Calculations on Ga₃AlN₄ [Pm] (biaxially strained by -1.5% in the (001) plane) with HSE06@PBE yield a theoretical smallest direct gap of 3.847 eV. In experiments on Ga3AlN4 (alloy, P63mc), the band gap is 3.95 eV (film, 106 nm, 300 K, spectroscopic ellipsometry).

With vdW-DF-C09, we obtain for chromium diiodide [P2₁] (+4.5% (010) biaxial strain, out-of-plane dimension fixed) a net moment of 0.00 μB/atom.

Calculations on ReCoGe₂ [P2₁] with TPSS (remark: doubtful: it includes the strain energy of another functional's geometry) yield an energy of formation of -0.06 eV/atom.

Calculations on Gd₂SSe₂ [P6̄m2] with MACE-MPA-0 (machine-learned potential) yield a shear modulus (Hill average) of 24.09 GPa, a Young's modulus (Hill average) of 63.83 GPa, an elastic constant C11 of 103.1 GPa, an elastic constant C12 of 66.95 GPa, an elastic constant C13 of 11.22 GPa and an elastic constant C33 of 161.1 GPa.

With r²SCAN, we obtain for Hf₂ZrTiO₈ [P4̄2m] (biaxially strained by -2.4% in the (001) plane) a mean electron mass of 2.25 m_e.

With PET-MAD-S 1.6 (machine-learned potential), we obtain for LuIn2Al [P4/mmm] (remark: without LO-TO splitting) a top optical phonon of 204 cm-1.

Calculations on Y₃ScCu₄ [Im3̄m] with LDA yield an energy of formation of -0.21 eV/atom.

With GGA-PBEsol, we obtain for Ti₂N₂O [Cmc2₁] (remark: without LO-TO splitting) a top optical phonon of 871 cm-1.

With GGA-PBE, we obtain for Ge3SiO8 [C2/m] (+2% uniaxial strain along [001]) a mean electron mass of 0.26 m_e.

Calculations on InGaN₂ [P3m1] with HSE06@PBE yield a theoretical smallest direct gap of 1.061 eV. When In0.5Ga0.5N (alloy, wurtzite, P63mc) is measured, the band gap is 1.75 eV (film, 295 K, optical absorption).

Calculations on Mg₃Si₂GeP₆ [P31m] with MACE-MPA-0 (machine-learned potential) yield a volume of 22.1 Å³/atom.

With LDA, we obtain for alabandite (manganese monosulfide) (P = 12 GPa) (remark: not the ground state) a net moment of 1.77 μB/atom.

With Tersoff (force field), we obtain for SiGe₇ [Amm2] a lowest optical phonon at the zone centre (negative if imaginary) of 109.8 cm⁻¹.

Calculations on Sn₃Hf₃N₈ [Imm2] (in the unit cell of Sn₃Ge₃N₈) with SCAN yield a theoretical smallest direct gap of 2.295 eV.

Calculations on lithium gallium sulfide [P3m1] with GGA-PBE (remark: without LO-TO splitting) yield a top optical phonon of 452 cm-1.

Calculations on B2Te5 [I4/m] with RPBE yield a shear modulus (Hill average) of 14.13 GPa, a Young's modulus (Hill average) of 31.39 GPa, an elastic constant C11 of 37.87 GPa, an elastic constant C12 of -13.89 GPa and an elastic constant C13 of 2.30 GPa.